[r²SCAN] Rh2NbIn intermetallic [No. 225]: volume = 16.3 Å³ per atom
[HSE] Ca2LuSbO6 [No. 12]: theoretical band gap E_g = 5.53 eV
[r2SCAN+rVV10] Hg2ReO5(OH) [No. 8]: electron band mass = 0.67 m₀
[r²SCAN] BiMgO2F [P21/m]: bulk/shear modulus ratio = 1.62, P-wave velocity V_P = 3.65 km s⁻¹, transverse elastic wave velocity v_t = 2.12 km s⁻¹, v_m = 2.36 km s⁻¹, Θ_D = 286 K, minimum lattice thermal conductivity = 0.73 W/(m·K)
[r2SCAN+rVV10] BiMo2O7(O3) [No. 11]: in-plane hole effective mass m*_h,∥ = 18 m₀, hole density-of-states effective mass = 9.8 m₀, N_v at 300 K = 7.8e+20 per cm³, ΔE to next VB (same spin) = 0.00 eV, splitting between the highest spin-up and highest spin-down valence states = 0.80 eV
[r2SCAN+rVV10] Cs2LiCaCl5 [Cmc21]: magnitude of C_Q(Ca) = 1.90 MHz, highest nuclear quadrupole resonance frequency of calcium = 0.377 MHz
[r2SCAN+rVV10] cinnabar-type HgSe: dE_g/dP = -150 meV/GPa, theoretical derivative of the band gap with respect to ln V = 3.79 eV, theoretical volume deformation potential of the minimum direct band gap = 3.51 eV, bulk modulus −V(∂P/∂V) = 25.2 GPa [expt.: HgSe (zinc blende, F-43m): bulk modulus 51.6 GPa (high-pressure elastic constant measurement)]
[r2SCAN+rVV10] SrFeB (strontium iron boride) [No. 129]: Sr 4d PDOS at E_F (states/eV/Sr atom) = 0.49, Fe 3d PDOS at E_F (states/eV/Fe atom) = 0.78, B 2p PDOS at E_F (states/eV/B atom) = 0.081
[r²SCAN] La3Ga5NbO14 (lanthanum gallium niobium oxide) [No. 5]: lanthanum 5d occupation number per atom = 1.1, normalized first moment of the occupied La 5d projected density of states about the VBM = -5.59 eV, lanthanum 4f occupation number per atom = 0.2, normalized first moment of the occupied La 4f projected density of states about the VBM = -4.76 eV, gallium 4s occupation number per atom = 0.5, normalized first moment of the occupied Ga 4s projected density of states about the VBM = -8.42 eV
[r2SCAN+U] Sr3CoRhO6 [C2/c]: minimum Rh–O interatomic distance = 1.99 Å, minimum Co–O interatomic distance = 2.07 Å, minimum Sr–O interatomic distance = 2.46 Å
[r2SCAN shifted to the HSE06 gap] Rb2YGaSi4O12 [No. 15]: n(0) = 1.58, clamped-ion dielectric permittivity ε(∞) = 2.49, n(589 nm) = 1.59, long-wavelength Δn = 0.010, birefringence at 589 nm = 0.010, V_d = 69
[r²SCAN] Hf3Fe2Si3 [Cmcm]: electronic density of states at the Fermi level N(E_F) = 0.42 per eV per atom
[r²SCAN] Bi2MgMnS4Br2 [C2/m]: electron band mass = 0.50 m₀
[r2SCAN+rVV10] La3RhBi intermetallic [No. 63]: electronic density of states at the Fermi level N(E_F) = 0.88 per eV per atom
[r2SCAN+U] PaNp2O6 (protactinium neptunium oxide) [No. 71]: minimum Pa–O interatomic distance = 2.29 Å, minimum Np–O interatomic distance = 2.38 Å
[r2SCAN+rVV10] Sr4AlSb4 (strontium aluminum antimonide) [No. 137]: aluminum 3p occupation number per atom = 2.2, antimony 5s occupation number per atom = 1.7, antimony 5s band centre (filled states only, Fermi level at zero) = -8.38 eV, antimony 5p occupation number per atom = 4.5, antimony 5p band centre (filled states only, Fermi level at zero) = -1.24 eV